Calculations on Al<sub>5</sub>InN<sub>6</sub> in C2/m with PBEsol yield a formation enthalpy of -0.98 eV atom⁻¹. With MACE-MPA-0 (machine-learned potential), we obtain for VWN<sub>2</sub> in Imm2 a formation enthalpy of -0.62 eV atom⁻¹. Calculations on Al<sub>3</sub>GaO<sub>6</sub> in R-3 with PBEsol yield a formation enthalpy of -2.85 eV atom⁻¹. With r2SCAN, we obtain for La<sub>4</sub>Pt<sub>4</sub>BiSb<sub>3</sub> in P-43m a formation enthalpy of -1.26 eV atom⁻¹. With PBEsol, we obtain for γ-GeSi<sub>2</sub>N<sub>4</sub> a formation enthalpy of -0.89 eV atom⁻¹. Calculations on TiRuO<sub>4</sub> in Cmmm with PBE yield a formation enthalpy of -1.94 eV atom⁻¹. Measurements on TiO (cubic, Fm-3m) find a formation enthalpy of -519.7 kJ/mol, or -2.693 eV/atom (298 K). Calculations on TiO in P-6m2 with PBEsol yield a formation enthalpy of -2.64 eV atom⁻¹. In the lab, LaPb3 (Pm-3m) shows a formation enthalpy of -229 kJ/mol (give or take 0.022, at 300 K, by direct isoperibol calorimetry). With PBE, we obtain for L12 LaPb<sub>3</sub> in Pm-3m a formation enthalpy of -0.46 eV atom⁻¹. Calculations on Rb<sub>4</sub>PtPdC<sub>4</sub> in P-3m1 with MACE-MPA-0 (machine-learned potential) yield a formation enthalpy of -0.08 eV atom⁻¹. Calculations on pyrochlore La<sub>2</sub>Hf<sub>2</sub>O<sub>7</sub> with PBEsol yield a formation enthalpy of -3.70 eV atom⁻¹. Calculations on SrSn3 in Pm-3m with SCAN (remark: doubtful: it includes the strain energy of another functional's geometry) yield a formation enthalpy of -0.41 eV atom⁻¹. With rVV10, we obtain for PdSe<sub>2</sub>O<sub>5</sub> in C2/c a formation enthalpy of -0.74 eV atom⁻¹. With LDA, we obtain for an ultrathin sheet of BaSnPCl in R3m (1 layer) (remark: doubtful: it includes the strain energy of another functional's geometry) a formation enthalpy of -1.16 eV atom⁻¹. With PBEsol, we obtain for Ga<sub>3</sub>AlP<sub>2</sub>As<sub>2</sub> in Pm a formation enthalpy of -0.38 eV atom⁻¹. With LDA, we obtain for Ta2VN3 in P-6 (remark: doubtful: it includes the strain energy of another functional's geometry) a formation enthalpy of -1.68 eV atom⁻¹. Calculations on SnGeBi<sub>4</sub>Te<sub>8</sub> in Cm with PBE+D3(BJ) yield a formation enthalpy of -0.21 eV atom⁻¹. Calculations on NaCu<sub>4</sub>S<sub>2</sub>O<sub>2</sub> in P3m1 with MACE-MPA-0 (machine-learned potential) yield a formation enthalpy of -0.46 eV atom⁻¹. Calculations on Al2Ga2PAs2Sb in P2 with PET-OMat-S (machine-learned potential) yield a formation enthalpy of -0.33 eV atom⁻¹. With r2SCAN, we obtain for Sc<sub>2</sub>PBr<sub>2</sub>Cl in Pmmm (remark: doubtful: it includes the strain energy of another functional's geometry) a formation enthalpy of -1.65 eV atom⁻¹. In the lab, LaFeO3 (Pnma) shows a formation enthalpy of -1351 kJ/mol (compiled experimental thermochemistry). With r2SCAN, we obtain for LaFeO<sub>3</sub> in R-3c (remark: doubtful: it includes the strain energy of another functional's geometry) a formation enthalpy of -2.73 eV atom⁻¹. With PBE, we obtain for Y2ScSb3 in Immm a formation enthalpy of -1.08 eV atom⁻¹. With PET-MAD-S 1.6 (machine-learned potential), we obtain for PbTa<sub>2</sub>SiC<sub>2</sub>Ge<sub>2</sub> in P2 a formation enthalpy of 0.40 eV atom⁻¹. Calculations on HfZr<sub>2</sub>S<sub>4</sub>Se<sub>2</sub> in Cm with r2SCAN+D3(BJ) yield a formation enthalpy of -1.78 eV atom⁻¹. Calculations on Ga<sub>2</sub>In<sub>6</sub>SbAs<sub>7</sub> in Amm2 with PBEsol yield a formation enthalpy of -0.19 eV atom⁻¹. With rev-vdW-DF2, we obtain for GaAlSeS<sub>2</sub> in Cm (remark: doubtful: it includes the strain energy of another functional's geometry) a formation enthalpy of -0.84 eV atom⁻¹. Experiment gives AuSn4 (η, PtSn4 type, Aea2) a formation enthalpy of -39.5 kJ/mol. With PET-MAD-S 1.6 (machine-learned potential), we obtain for η-AuSn4 in Ccce a formation enthalpy of 0.03 eV atom⁻¹. With PET-OMat-S (machine-learned potential), we obtain for ZrTi<sub>3</sub>Co<sub>4</sub>Sb<sub>4</sub> in P-43m a formation enthalpy of -0.67 eV atom⁻¹. With LDA, we obtain for Ge2SeTe in Pmc21 (remark: doubtful: it includes the strain energy of another functional's geometry) a formation enthalpy of -0.08 eV atom⁻¹. With r2SCAN, we obtain for HfZr<sub>3</sub>O<sub>4</sub>S<sub>2</sub>Te<sub>2</sub> in P1 (remark: doubtful: it includes the strain energy of another functional's geometry) a formation enthalpy of -2.47 eV atom⁻¹. Calculations on Zr<sub>3</sub>TiGe<sub>4</sub>Si<sub>4</sub> in C222 with LDA (remark: doubtful: it includes the strain energy of another functional's geometry) yield a formation enthalpy of -0.57 eV atom⁻¹. With PET-OMat-S (machine-learned potential), we obtain for an ultrathin sheet of PdAs<sub>2</sub> in I4/mmm (1 layer) (remark: doubtful: it includes the strain energy of another functional's geometry) a formation enthalpy of -0.03 eV atom⁻¹. Calculations on MgZnAl<sub>4</sub>O<sub>8</sub> in F-43m with SevenNet-l3i5 (machine-learned potential) yield a formation enthalpy of -2.81 eV atom⁻¹.